First-principles data

crystal & symmetry & system & functional & E$_f$ [eV per atom] & experiment \\
\hline
Cr$_4$O$_{11}$ & P1 & - & r2SCAN & -1.73 & - \\
ZrTaAs & I4/mmm & - & r2SCAN & -0.86 & - \\
Ti$_6$AlSn & P$\bar{6}$m2 & - & PBE & -0.28 & - \\
Zr$_2$AlC MAX phase & P6$_3$/mmc & - & r2SCAN & -0.74 & - \\
Ca$_2$CrOsO$_6$ & P2$_1$/m & - & r2SCAN+U & -2.46 & - \\
K$_3$Mo$_2$Cl$_9$ & P6$_3$/m & - & r2SCAN+rVV10 & -1.75 & - \\
Ag$_3$VO$_4$ & C2 & nonmagnetic calculation & r2SCAN & -1.21 & - \\
Ca$_2$MgNi$_7$B$_2$ & R3m & - & r2SCAN & -0.31 & - \\
NaMgMn$_2$Te$_4$ & I$\bar{4}$ & - & PBE & -0.38 & - \\
K$_2$SiF$_6$ & P$\bar{3}$m1 & - & r2SCAN0 & -3.50 & K2SiF6 (Fm-3m): formation enthalpy -2956 kJ/mol (298.15 K, National Bureau of Standards evaluated thermochemical data) \\
ordered Hf$_{0.5}$Ti$_{0.5}$RhSb & I$\bar{4}$2d & - & r2SCAN & -0.99 & - \\
Ba$_3$Au$_2$O$_6$ & C2/m & - & r2SCAN+rVV10 & -1.88 & - \\
GdRhC$_2$ & Amm2 & - & r2SCAN & -0.40 & - \\
Li$_3$CuInSn$_2$ & R3m & - & r2SCAN & -0.23 & - \\
Ti$_2$Fe$_4$Zn & P6/mmm & - & r2SCAN & -0.07 & - \\
Li$_2$Si$_2$O$_5$ & Aem2 & - & r2SCAN & -2.83 & Li2Si2O5 (Ccc2): formation enthalpy -602.5 kcal/mol, or -2.903 eV/atom (298 K, crystalline, from the elements) \\
KNa$_2$Cu$_3$P$_2$ & R$\bar{3}$m & - & HSEsol & -0.41 & - \\
intermetallic CePd4Al8 & No. 139 & - & r2SCAN & -0.73 & - \\
K2BaI4 & Cc & - & r2SCAN+rVV10 & -1.86 & - \\
VFe$_2$Co & Fm$\bar{3}$m & - & r2SCAN & -0.13 & - \\
Cs$_2$Au$_2$Sn & I$\bar{4}$2d & - & r2SCAN & -0.42 & - \\
Sr4Mn4O11 & Amm2 & - & PBEsol & -2.36 & - \\
ordered K$_{0.5}$Na$_{0.5}$MgF$_3$ & Fm$\bar{3}$m & - & r2SCAN+U & -3.53 & - \\
AuVF7 & C2/m & - & r2SCAN+U & -2.15 & - \\
ordered Cd$_{0.5}$Zn$_{0.5}$Cl$_2$ & P2/m & - & HSE06+D3 & -1.31 & - \\
Hf$_3$Se$_2$S$_4$ & P3m1 & - & r2SCAN+rVV10 & -1.72 & - \\
La$_3$VO$_5$(OH)$_3$ & P2$_1$/m & - & r2SCAN+U+rVV10 & -2.83 & - \\
Ce$_2$GdAs$_2$ & R$\bar{3}$m & - & r2SCAN & -1.25 & - \\
NaAg$_4$GaO$_4$ & C222$_1$ & - & r2SCAN & -0.89 & - \\
ordered Li$_2$ZnGe$_{0.5}$Si$_{0.5}$ & P$\bar{6}$m2 & - & r2SCAN & -0.35 & - \\
Rb$_2$SiTe$_2$S & C2/m & - & r2SCAN & -0.96 & - \\
Al$_2$SiO$_2$N$_2$ & P2/m & - & r2SCAN & -2.21 & - \\